Relaxed structures from a DFT study of Fe on Sn's site in SnO2 (P42/mnm)

They can include metastable forms and reference structures, such as a clean host or a free molecule. Learned potentials proposed many of the starting structures, and made any amorphous part.

A periodic cell (FeO48Sn23, charge -4), relaxed in DD-RSH-CAM with forces of up to 0.11 eV/Å left:
72
Lattice="9.5187 0 0 0 9.5187 0 0 0 9.6027" pbc="T T T"
Sn 4.757 0.011 0
Fe 9.516 0.01 0
O 1.456 1.472 0
O 6.193 1.479 -0.001
O 3.304 3.316 0
O 8.05 3.331 -0.001
Sn 4.756 4.771 0
Sn 9.516 4.77 0
O 1.462 6.209 0.001
O 6.208 6.224 0
O 3.319 8.062 0.001
O 8.057 8.068 0
O 3.834 0.927 1.607
O 8.588 0.935 1.618
Sn 2.341 2.356 1.574
Sn 7.175 2.35 1.596
O 5.691 3.837 1.597
O 0.915 3.85 1.602
O 3.821 5.704 1.603
O 8.597 5.69 1.608
Sn 2.337 7.189 1.597
Sn 7.17 7.185 1.573
O 0.925 8.605 1.614
O 5.679 8.614 1.602
Sn 4.757 0.011 3.2
Sn 9.516 0.01 3.152
O 1.46 1.476 3.214
O 6.203 1.472 3.208
O 3.295 3.307 3.186
O 8.057 3.322 3.208
Sn 4.756 4.77 3.189
Sn 9.516 4.77 3.2
O 1.455 6.218 3.209
O 6.218 6.234 3.185
O 3.311 8.069 3.209
O 8.053 8.064 3.213
O 3.836 0.936 4.804
O 8.597 0.927 4.804
Sn 2.385 2.4 4.801
Sn 7.146 2.38 4.801
O 5.682 3.847 4.798
O 0.924 3.853 4.799
O 3.831 5.694 4.805
O 8.588 5.688 4.804
Sn 7.126 7.141 4.802
Sn 2.366 7.16 4.802
O 0.915 8.613 4.8
O 5.676 8.604 4.799
Sn 4.756 0.011 6.403
O 1.46 1.476 6.39
O 6.201 1.472 6.394
O 3.295 3.307 6.418
O 8.057 3.323 6.394
Sn 4.756 4.77 6.414
Sn 9.516 4.77 6.403
O 1.455 6.22 6.395
O 6.218 6.234 6.418
O 3.309 8.07 6.395
O 8.053 8.064 6.39
Sn 9.514 0.013 6.451
O 3.834 0.927 8.001
O 8.588 0.935 7.989
Sn 2.341 2.356 8.029
Sn 7.176 2.35 8.006
O 5.692 3.837 8.001
O 0.915 3.851 7.996
O 3.821 5.704 8.006
O 8.597 5.691 8.001
Sn 2.337 7.189 8.007
Sn 7.17 7.185 8.03
O 0.924 8.605 7.985
O 5.678 8.614 7.995

A periodic cell (FeO48Sn23, charge -4, net moment 4 μB), relaxed in DD-RSH-CAM with forces of up to 0.23 eV/Å left:
72
Lattice="9.5187 0 0 0 9.5187 0 0 0 9.6027" pbc="T T T"
O 1.466 6.205 -0.001
O 3.316 8.053 -0.001
O 3.841 0.919 1.607
Sn 2.362 2.361 1.581
Sn 7.168 2.352 1.607
O 0.92 3.84 1.601
O 5.692 3.828 1.597
O 3.828 5.691 1.603
O 8.6 5.678 1.606
Sn 2.352 7.167 1.608
Sn 7.158 7.158 1.581
O 5.68 8.6 1.601
O 8.572 0.947 1.685
O 0.949 8.572 1.682
Sn 0.002 -0.001 3.174
Sn 4.761 0 3.202
O 1.469 1.469 3.209
O 6.188 1.473 3.214
O 3.302 3.301 3.191
O 8.048 3.331 3.214
Sn 0.001 4.759 3.201
Sn 4.76 4.76 3.19
O 1.474 6.187 3.215
O 6.218 6.218 3.191
O 3.333 8.046 3.215
O 8.052 8.05 3.209
O 3.834 0.921 4.802
O 8.598 0.921 4.802
Sn 2.385 2.384 4.8
Sn 7.147 2.373 4.8
O 0.923 3.833 4.797
O 5.682 3.838 4.797
O 3.838 5.681 4.803
O 8.598 5.685 4.802
Sn 2.373 7.146 4.8
Sn 7.136 7.135 4.8
O 0.923 8.597 4.797
O 5.687 8.598 4.797
Sn 0 0.001 6.426
Sn 4.76 0 6.398
O 1.469 1.468 6.391
O 6.187 1.473 6.385
O 3.302 3.301 6.408
O 8.047 3.332 6.385
Sn 0.001 4.76 6.398
Sn 4.76 4.759 6.41
O 1.473 6.188 6.385
O 6.219 6.218 6.408
O 3.332 8.046 6.385
O 8.052 8.05 6.391
O 8.572 0.947 7.918
O 0.949 8.572 7.915
O 3.84 0.919 7.999
Sn 2.362 2.361 8.018
Sn 7.168 2.351 7.992
O 0.92 3.84 7.993
O 5.693 3.827 7.997
O 3.828 5.691 8.003
O 8.6 5.679 7.999
Sn 2.353 7.167 7.993
Sn 7.158 7.157 8.018
O 5.68 8.6 7.993
Fe 0.001 0 9.601
Sn 4.761 0 9.601
O 1.488 1.488 9.601
O 6.205 1.466 9.6
O 3.318 3.317 9.601
O 8.054 3.314 9.6
Sn 0.001 4.76 9.601
Sn 4.76 4.759 9.601
O 6.203 6.202 9.601
O 8.033 8.031 9.601

A periodic cell (FeO48Sn23, net moment 4 μB), relaxed in DD-RSH-CAM with forces of up to 0.24 eV/Å left:
72
Lattice="9.5187 0 0 0 9.5187 0 0 0 9.6027" pbc="T T T"
O 3.292 3.308 0.001
Sn 4.728 4.792 0.014
O 1.467 6.216 0
O 6.213 6.229 0.001
O 3.304 8.053 0
Fe 0.083 9.436 0.085
O 3.84 0.918 1.596
O 8.615 0.904 1.583
Sn 7.172 2.347 1.586
Sn 2.356 2.36 1.583
O 0.904 3.831 1.598
O 5.691 3.829 1.584
O 3.839 5.681 1.616
O 8.601 5.679 1.595
Sn 2.375 7.145 1.605
Sn 7.16 7.163 1.585
O 0.936 8.584 1.616
O 5.689 8.615 1.598
Sn 4.758 0.005 3.197
Sn 9.513 0.007 3.17
O 1.462 1.46 3.205
O 6.229 1.459 3.204
O 3.299 3.292 3.191
O 8.06 3.291 3.204
Sn 4.783 4.737 3.192
Sn 9.514 4.762 3.198
O 1.471 6.199 3.199
O 6.228 6.22 3.192
O 3.321 8.048 3.2
O 8.06 8.058 3.206
O 3.844 0.925 4.806
O 8.62 0.9 4.818
Sn 2.382 2.383 4.798
Sn 7.156 2.364 4.808
O 0.911 3.835 4.803
O 5.685 3.834 4.818
O 3.846 5.673 4.783
O 8.595 5.676 4.806
Sn 2.398 7.122 4.786
Sn 7.136 7.138 4.798
O 0.948 8.572 4.75
O 5.685 8.609 4.803
Sn 0.091 9.428 6.348
O 1.435 1.457 6.411
O 6.23 1.462 6.424
O 3.284 3.3 6.406
O 8.058 3.289 6.425
Sn 0.004 4.764 6.402
Sn 4.729 4.79 6.391
O 1.459 6.226 6.391
O 6.219 6.235 6.405
O 3.294 8.061 6.391
O 8.063 8.086 6.41
Sn 4.756 9.515 6.402
O 3.845 0.921 7.997
O 8.582 0.936 8.024
Sn 2.372 2.365 8.018
Sn 7.034 2.485 8.01
O 0.911 3.832 7.998
O 5.626 3.894 7.999
O 3.819 5.701 7.998
O 8.598 5.675 7.998
Sn 7.155 7.148 8.016
Sn 2.357 7.162 8.002
O 0.907 8.613 8.008
O 5.687 8.609 7.999
O 1.434 1.444 9.588
O 6.215 1.466 9.577
O 8.054 3.304 9.577
Sn 0.006 4.765 9.6
O 8.074 8.085 9.588
Sn 4.754 9.515 9.601

A periodic cell (FeO48Sn23, charge +2, net moment 6 μB), relaxed in HSE06 with forces of up to 0.18 eV/Å left:
72
Lattice="9.5187 0 0 0 9.5187 0 0 0 9.6027" pbc="T T T"
O 8.656 0.863 1.42
O 0.864 8.655 1.42
O 3.815 0.921 1.584
Sn 7.138 2.382 1.584
O 0.922 3.817 1.585
O 5.678 3.842 1.603
O 3.843 5.676 1.603
O 8.599 5.705 1.584
Sn 2.383 7.137 1.583
O 5.703 8.598 1.585
Sn 2.448 2.449 1.658
Sn 7.071 7.072 1.658
Sn 0.001 0 3.165
Sn 4.76 0 3.202
O 6.257 1.425 3.177
O 1.452 1.452 3.165
O 3.311 3.31 3.246
O 8.095 3.263 3.177
Sn 0.001 4.76 3.202
Sn 4.761 4.759 3.219
O 6.21 6.209 3.246
O 1.426 6.257 3.176
O 3.263 8.094 3.176
O 8.068 8.068 3.165
O 3.84 0.925 4.8
O 8.611 0.909 4.801
Sn 2.349 2.349 4.8
Sn 7.151 2.368 4.8
O 0.926 3.839 4.8
O 5.697 3.823 4.8
O 3.824 5.696 4.8
O 8.595 5.68 4.8
Sn 2.369 7.151 4.8
Sn 7.171 7.17 4.8
O 0.91 8.61 4.799
O 5.681 8.594 4.8
Sn 0.001 0 6.435
Sn 4.761 0 6.398
O 6.258 1.425 6.423
O 1.453 1.451 6.435
O 3.311 3.31 6.353
O 8.095 3.262 6.423
Sn 0.001 4.759 6.398
Sn 4.76 4.76 6.381
O 6.21 6.209 6.353
O 1.426 6.256 6.423
O 3.264 8.094 6.423
O 8.069 8.066 6.435
Sn 2.45 2.447 7.942
Sn 7.073 7.07 7.942
O 3.817 0.921 8.014
Sn 7.138 2.382 8.017
O 0.922 3.814 8.015
O 5.677 3.842 7.996
O 3.843 5.677 7.996
O 8.599 5.702 8.014
Sn 2.383 7.137 8.016
O 5.705 8.598 8.015
O 8.656 0.863 8.18
O 0.864 8.656 8.18
Fe 0.001 0 9.601
Sn 4.76 0 9.601
O 1.454 1.454 9.601
O 6.207 1.461 9.601
O 3.294 3.293 9.601
O 8.059 3.312 9.601
Sn 0.001 4.759 9.601
Sn 4.76 4.759 9.601
O 1.462 6.207 9.601
O 6.226 6.226 9.601
O 3.313 8.058 9.601
O 8.066 8.065 9.601

A periodic cell (FeO48Sn23, charge +1, net moment 7 μB), relaxed in HSE06 with forces of up to 0.20 eV/Å left:
72
Lattice="9.5187 0 0 0 9.5187 0 0 0 9.6027" pbc="T T T"
O 6.212 1.46 0.001
O 3.3 3.286 0.002
O 8.06 3.307 0.001
Sn 4.797 4.739 0.012
O 6.221 6.208 0
Fe 9.303 9.476 0.087
O 0.901 8.625 1.544
O 3.801 0.914 1.578
O 8.592 0.931 1.593
Sn 2.433 2.435 1.647
Sn 7.14 2.381 1.602
O 0.925 3.812 1.582
O 5.67 3.833 1.618
O 3.822 5.685 1.581
O 8.613 5.683 1.6
Sn 7.143 7.135 1.6
Sn 2.349 7.168 1.588
O 5.677 8.598 1.595
O 1.475 1.473 3.187
O 6.193 1.465 3.194
O 3.32 3.325 3.232
O 8.059 3.312 3.196
Sn 0.003 4.756 3.202
Sn 4.753 4.811 3.201
O 1.452 6.224 3.199
O 6.229 6.232 3.201
O 3.283 8.071 3.197
O 8.073 8.068 3.189
Sn 0.027 9.516 3.164
Sn 4.755 9.509 3.199
O 3.831 0.913 4.803
O 8.59 0.948 4.755
Sn 2.375 2.367 4.8
Sn 7.123 2.39 4.788
O 0.927 3.831 4.807
O 5.696 3.858 4.781
O 3.845 5.709 4.819
O 8.608 5.686 4.804
Sn 2.361 7.155 4.805
Sn 7.166 7.158 4.797
O 0.91 8.631 4.82
O 5.686 8.594 4.803
Sn 9.452 0.087 6.373
O 1.473 1.449 6.428
O 6.224 1.448 6.398
O 3.328 3.311 6.367
O 8.074 3.281 6.397
Sn 4.811 4.753 6.383
Sn 9.514 4.75 6.401
O 1.456 6.219 6.423
O 6.24 6.227 6.394
O 3.285 8.066 6.423
O 8.094 8.07 6.423
Sn 4.761 9.516 6.398
O 3.807 0.916 8.012
O 8.625 0.905 8.043
Sn 2.445 2.436 7.958
Sn 7.161 2.359 8.005
O 0.929 3.805 8.018
O 5.691 3.812 7.998
O 3.878 5.624 7.998
O 8.606 5.678 7.996
Sn 2.468 7.048 8.003
Sn 7.133 7.13 8
O 0.919 8.572 8.045
O 5.674 8.593 7.997
O 1.42 1.389 9.587
Sn 9.51 4.765 9.601
O 1.464 6.209 9.579
O 8.056 8.039 9.587
O 3.294 8.067 9.576
Sn 4.771 9.515 9.599

A periodic cell (FeO48Sn23, net moment 6 μB), relaxed in HSE06 with forces of up to 0.12 eV/Å left:
72
Lattice="9.5187 0 0 0 9.5187 0 0 0 9.6027" pbc="T T T"
O 3.295 3.307 0.001
Sn 4.732 4.788 0.013
O 1.465 6.21 0
O 6.213 6.225 0.001
O 3.309 8.055 0
Fe 0.087 9.433 0.086
O 3.833 0.921 1.593
O 8.616 0.904 1.571
Sn 7.174 2.346 1.592
Sn 2.352 2.361 1.583
O 0.906 3.831 1.597
O 5.697 3.823 1.582
O 3.838 5.682 1.616
O 8.598 5.687 1.593
Sn 2.377 7.143 1.601
Sn 7.158 7.168 1.583
O 0.934 8.586 1.612
O 5.689 8.614 1.597
Sn 4.758 0.006 3.198
Sn 9.505 0.015 3.169
O 1.458 1.459 3.205
O 6.225 1.455 3.205
O 3.301 3.295 3.188
O 8.065 3.295 3.205
Sn 4.788 4.732 3.191
Sn 9.513 4.762 3.198
O 1.467 6.2 3.199
O 6.224 6.218 3.187
O 3.32 8.053 3.199
O 8.061 8.061 3.205
O 3.838 0.927 4.806
O 8.617 0.902 4.821
Sn 2.381 2.388 4.797
Sn 7.157 2.363 4.806
O 0.915 3.836 4.802
O 5.69 3.83 4.819
O 3.845 5.675 4.782
O 8.592 5.682 4.806
Sn 2.395 7.125 4.787
Sn 7.131 7.139 4.797
O 0.942 8.578 4.757
O 5.684 8.605 4.802
O 1.434 1.458 6.408
O 6.23 1.454 6.42
O 3.289 3.301 6.407
O 8.066 3.29 6.421
Sn 0.006 4.763 6.401
Sn 4.733 4.787 6.392
O 1.454 6.227 6.393
O 6.218 6.231 6.407
O 3.292 8.066 6.393
O 8.062 8.085 6.408
Sn 0.077 9.443 6.37
Sn 4.757 9.514 6.401
O 3.841 0.924 7.997
O 8.585 0.934 8.031
Sn 2.368 2.366 8.016
Sn 7.056 2.464 8.006
O 0.915 3.833 7.998
O 5.638 3.882 8
O 3.819 5.701 7.998
O 8.596 5.679 7.997
Sn 2.358 7.161 8.005
Sn 7.154 7.152 8.016
O 0.908 8.611 8.02
O 5.687 8.604 7.998
O 1.424 1.438 9.584
O 6.214 1.464 9.581
O 8.056 3.306 9.581
Sn 0.005 4.763 9.599
O 8.082 8.096 9.584
Sn 4.757 9.515 9.599

A periodic cell (FeO48Sn23, charge +2, net moment 4 μB), relaxed in DD-RSH-CAM with forces of up to 0.23 eV/Å left:
72
Lattice="9.5187 0 0 0 9.5187 0 0 0 9.6027" pbc="T T T"
O 6.214 1.46 0
O 8.065 3.3 0
O 1.461 6.213 -0.001
O 3.301 8.064 -0.001
O 8.639 0.868 1.487
O 0.869 8.637 1.488
O 3.818 0.926 1.585
Sn 7.13 2.39 1.585
O 0.927 3.819 1.585
O 5.673 3.847 1.6
O 3.848 5.671 1.6
O 8.595 5.699 1.585
Sn 2.391 7.128 1.584
O 5.699 8.595 1.585
Sn 2.46 2.46 1.666
Sn 7.064 7.064 1.667
Sn 0.001 0 3.185
O 6.248 1.437 3.18
O 1.463 1.463 3.171
O 3.314 3.314 3.249
O 8.083 3.27 3.178
Sn 4.762 4.761 3.218
Sn 9.518 4.76 3.2
O 1.439 6.247 3.18
O 6.207 6.207 3.248
O 3.271 8.082 3.178
O 8.058 8.058 3.174
Sn 4.761 9.517 3.2
O 3.84 0.921 4.798
O 8.611 0.911 4.805
Sn 2.351 2.35 4.8
Sn 7.148 2.374 4.8
O 0.922 3.839 4.799
O 5.692 3.83 4.799
O 3.831 5.691 4.799
O 8.599 5.679 4.798
Sn 2.375 7.147 4.8
Sn 7.168 7.167 4.8
O 0.912 8.61 4.803
O 5.68 8.598 4.799
O 3.315 3.314 6.35
Sn 0.001 0 6.433
O 6.243 1.44 6.416
O 1.465 1.463 6.43
O 8.081 3.274 6.418
Sn 4.762 4.761 6.383
Sn 9.518 4.759 6.398
O 1.44 6.242 6.415
O 6.207 6.206 6.351
O 3.275 8.081 6.417
O 8.058 8.056 6.428
Sn 4.76 9.517 6.398
Sn 2.461 2.459 7.934
Sn 7.064 7.063 7.932
O 3.82 0.926 8.014
Sn 7.138 2.381 8.012
O 0.927 3.817 8.014
O 5.675 3.844 7.998
O 3.845 5.674 7.998
O 8.596 5.698 8.014
Sn 2.382 7.137 8.011
O 5.7 8.595 8.015
O 8.633 0.876 8.119
O 0.876 8.633 8.12
Fe 0.006 0.005 9.595
Sn 4.76 0 9.601
O 1.45 1.449 9.601
O 3.294 3.293 9.601
Sn 0.001 4.759 9.601
Sn 4.763 4.762 9.598
O 6.232 6.231 9.601
O 8.066 8.065 9.6

A periodic cell (FeO48Sn23, charge +1, net moment 3 μB), relaxed in DD-RSH-CAM with forces of up to 0.17 eV/Å left:
72
Lattice="9.5187 0 0 0 9.5187 0 0 0 9.6027" pbc="T T T"
O 8.636 0.884 1.514
O 0.884 8.636 1.514
O 3.832 0.915 1.597
Sn 2.367 2.366 1.612
Sn 7.132 2.388 1.582
O 0.916 3.831 1.597
O 5.674 3.846 1.592
O 3.846 5.673 1.592
O 8.605 5.688 1.597
Sn 2.389 7.131 1.582
Sn 7.154 7.153 1.611
O 5.688 8.604 1.597
Sn 0.001 -0.001 3.193
Sn 4.761 0 3.196
O 6.248 1.446 3.184
O 1.45 1.45 3.2
O 3.297 3.296 3.197
O 8.074 3.272 3.184
Sn 0.001 4.759 3.196
Sn 4.76 4.76 3.203
O 1.446 6.246 3.183
O 6.224 6.224 3.196
O 3.274 8.073 3.183
O 8.069 8.07 3.2
O 3.849 0.924 4.8
O 8.603 0.917 4.8
Sn 2.383 2.382 4.8
Sn 7.144 2.375 4.8
O 0.925 3.848 4.8
O 5.684 3.835 4.8
O 3.836 5.684 4.8
O 8.595 5.671 4.799
Sn 2.376 7.143 4.799
Sn 7.137 7.136 4.8
O 0.918 8.602 4.799
O 5.672 8.595 4.8
Sn 0.001 0 6.407
Sn 4.76 0 6.404
O 1.451 1.449 6.399
O 6.247 1.446 6.417
O 3.297 3.296 6.403
O 8.074 3.272 6.417
Sn 0.001 4.76 6.404
Sn 4.761 4.76 6.397
O 1.446 6.247 6.416
O 6.224 6.223 6.403
O 3.273 8.073 6.416
O 8.071 8.068 6.4
O 3.832 0.915 8.003
Sn 2.367 2.366 7.988
Sn 7.132 2.388 8.018
O 0.916 3.831 8.003
O 5.674 3.845 8.008
O 3.846 5.673 8.007
O 8.605 5.687 8.003
Sn 2.389 7.131 8.017
Sn 7.154 7.153 7.989
O 5.689 8.604 8.003
O 8.636 0.884 8.085
O 0.885 8.635 8.086
Fe 0 0 9.601
Sn 4.76 0 9.601
O 1.408 1.407 9.601
O 6.209 1.469 9.601
O 3.267 3.266 9.601
O 8.051 3.31 9.601
Sn 0.001 4.76 9.601
Sn 4.761 4.759 9.601
O 1.47 6.209 9.601
O 6.253 6.252 9.601
O 3.311 8.05 9.601
O 8.113 8.112 9.601

A periodic cell (FeO48Sn23, charge +1, net moment 5 μB), relaxed in DD-RSH-CAM with forces of up to 0.24 eV/Å left:
72
Lattice="9.5187 0 0 0 9.5187 0 0 0 9.6027" pbc="T T T"
O 1.433 1.406 0.002
O 8.114 8.087 0.002
O 0.916 8.604 1.535
O 3.826 0.899 1.595
O 8.592 0.928 1.613
Sn 2.37 2.365 1.582
Sn 7.141 2.379 1.603
O 0.926 3.84 1.598
O 5.694 3.826 1.615
O 3.884 5.635 1.587
O 8.62 5.693 1.595
Sn 2.473 7.046 1.593
Sn 7.154 7.149 1.582
O 5.68 8.594 1.598
Sn 4.765 0.003 3.198
Sn 9.446 0.073 3.235
O 1.455 1.43 3.188
O 6.212 1.467 3.204
O 3.295 3.286 3.193
O 8.053 3.307 3.204
Sn 4.766 4.753 3.209
Sn 9.516 4.755 3.198
O 1.455 6.241 3.179
O 6.234 6.224 3.193
O 3.279 8.065 3.179
O 8.09 8.064 3.188
O 3.829 0.899 4.8
O 8.553 0.967 4.799
Sn 2.391 2.375 4.8
Sn 7.104 2.415 4.8
O 0.928 3.836 4.8
O 5.667 3.853 4.8
O 3.828 5.692 4.799
O 8.621 5.691 4.8
Sn 7.145 7.129 4.8
Sn 2.357 7.162 4.799
O 0.886 8.634 4.8
O 5.684 8.592 4.8
Sn 4.766 0.003 6.402
Sn 9.446 0.074 6.363
O 1.456 1.43 6.414
O 6.212 1.467 6.396
O 3.295 3.286 6.408
O 8.053 3.308 6.396
Sn 4.766 4.754 6.39
Sn 9.517 4.754 6.402
O 1.456 6.239 6.419
O 6.234 6.225 6.408
O 3.281 8.063 6.419
O 8.09 8.064 6.413
O 3.825 0.898 8.004
O 8.592 0.928 7.984
Sn 2.37 2.365 8.019
Sn 7.141 2.379 7.996
O 0.925 3.838 8.003
O 5.694 3.826 7.984
O 3.885 5.635 8.013
O 8.622 5.694 8.004
Sn 2.474 7.046 8.004
Sn 7.154 7.149 8.019
O 5.681 8.595 8.003
O 0.918 8.601 8.059
Sn 4.771 0.007 9.602
Fe 9.352 0.168 9.602
O 6.223 1.463 9.601
O 3.311 3.282 9.601
O 8.057 3.297 9.601
Sn 4.819 4.701 9.601
Sn 9.513 4.749 9.602
O 1.479 6.219 9.601
O 6.237 6.208 9.601
O 3.301 8.041 9.601

A periodic cell (FeO48Sn23, net moment 4 μB), relaxed in DD-RSH-CAM with forces of up to 0.20 eV/Å left:
72
Lattice="9.5187 0 0 0 9.5187 0 0 0 9.6027" pbc="T T T"
O 6.209 1.47 -0.001
O 8.049 3.311 -0.001
O 0.881 8.639 1.515
O 3.842 0.919 1.598
O 8.604 0.916 1.574
Sn 2.361 2.36 1.587
Sn 7.155 2.365 1.601
O 0.913 3.837 1.601
O 5.686 3.833 1.599
O 3.846 5.674 1.599
O 8.601 5.678 1.598
Sn 2.39 7.13 1.579
Sn 7.16 7.159 1.587
O 5.683 8.606 1.601
Sn 4.76 0.006 3.197
Sn 9.489 0.031 3.182
O 1.458 1.454 3.204
O 6.231 1.457 3.212
O 3.298 3.292 3.191
O 8.063 3.289 3.212
Sn 4.77 4.749 3.199
Sn 9.513 4.759 3.197
O 1.444 6.241 3.175
O 6.228 6.221 3.191
O 3.279 8.076 3.175
O 8.066 8.062 3.204
O 3.848 0.924 4.803
O 8.605 0.915 4.821
Sn 2.386 2.386 4.8
Sn 7.145 2.374 4.82
O 0.924 3.847 4.796
O 5.683 3.836 4.812
O 3.837 5.683 4.787
O 8.596 5.672 4.803
Sn 2.375 7.144 4.78
Sn 7.134 7.133 4.8
O 0.916 8.604 4.778
O 5.673 8.595 4.796
O 6.242 1.443 6.425
O 1.454 1.457 6.396
O 3.292 3.297 6.409
O 8.076 3.277 6.425
Sn 0.007 4.759 6.403
Sn 4.75 4.769 6.402
O 1.458 6.23 6.387
O 6.223 6.227 6.409
O 3.29 8.062 6.387
O 8.063 8.065 6.396
Sn 0.032 9.488 6.418
Sn 4.76 9.513 6.403
O 3.838 0.913 7.998
Sn 2.361 2.36 8.012
Sn 7.131 2.389 8.022
O 0.92 3.841 8.002
O 5.675 3.845 8
O 3.834 5.686 8.001
O 8.607 5.682 7.998
Sn 2.366 7.154 7.997
Sn 7.16 7.159 8.013
O 0.917 8.603 8.026
O 5.678 8.6 8.002
O 8.64 0.88 8.085
Fe 0.001 0 9.601
Sn 4.76 0 9.601
O 1.439 1.438 9.601
O 3.295 3.294 9.601
Sn 0.001 4.76 9.601
Sn 4.761 4.759 9.601
O 1.472 6.208 9.6
O 6.226 6.225 9.601
O 3.311 8.048 9.601
O 8.081 8.081 9.601

A periodic cell (FeO48Sn23, net moment 6 μB), relaxed in DD-RSH-CAM with forces of up to 0.19 eV/Å left:
72
Lattice="9.5187 0 0 0 9.5187 0 0 0 9.6027" pbc="T T T"
O 3.293 3.306 0.003
Sn 4.729 4.79 0.016
O 6.214 6.227 0.003
Fe 0.079 9.441 0.081
O 3.837 0.919 1.595
O 8.613 0.906 1.581
Sn 7.172 2.348 1.596
Sn 2.353 2.361 1.583
O 0.904 3.832 1.597
O 5.692 3.827 1.586
O 3.837 5.683 1.614
O 8.601 5.683 1.595
Sn 2.373 7.146 1.601
Sn 7.159 7.166 1.583
O 0.934 8.586 1.611
O 5.687 8.616 1.597
Sn 4.758 0.004 3.198
Sn 9.511 0.009 3.164
O 1.461 1.462 3.206
O 6.227 1.456 3.208
O 3.3 3.292 3.189
O 8.063 3.293 3.208
Sn 4.784 4.736 3.191
Sn 9.516 4.761 3.198
O 1.47 6.201 3.198
O 6.227 6.22 3.189
O 3.318 8.05 3.198
O 8.058 8.059 3.206
O 0.945 8.575 4.75
O 3.841 0.925 4.806
O 8.621 0.899 4.817
Sn 2.381 2.387 4.797
Sn 7.156 2.364 4.807
O 0.911 3.836 4.804
O 5.686 3.833 4.816
O 3.848 5.672 4.785
O 8.595 5.678 4.806
Sn 2.397 7.122 4.785
Sn 7.133 7.139 4.797
O 5.684 8.608 4.804
O 1.437 1.456 6.41
O 6.233 1.458 6.424
O 3.285 3.299 6.406
O 8.061 3.287 6.424
Sn 0.006 4.763 6.401
Sn 4.732 4.788 6.391
O 1.458 6.227 6.391
O 6.221 6.234 6.406
O 3.293 8.061 6.391
O 8.064 8.083 6.41
Sn 0.087 9.432 6.353
Sn 4.757 9.513 6.401
O 3.844 0.921 7.997
O 8.592 0.928 8.047
Sn 2.372 2.368 8.017
Sn 7.042 2.478 8.008
O 0.912 3.834 7.999
O 5.631 3.889 8.001
O 3.821 5.699 7.997
O 8.598 5.676 7.997
Sn 7.152 7.148 8.017
Sn 2.36 7.16 8.003
O 0.909 8.61 8.007
O 5.685 8.608 7.999
O 1.43 1.446 9.583
O 6.215 1.47 9.581
O 8.05 3.304 9.581
Sn 0.005 4.764 9.601
O 1.466 6.214 9.601
O 3.306 8.054 9.601
O 8.074 8.09 9.583
Sn 4.755 9.515 9.601
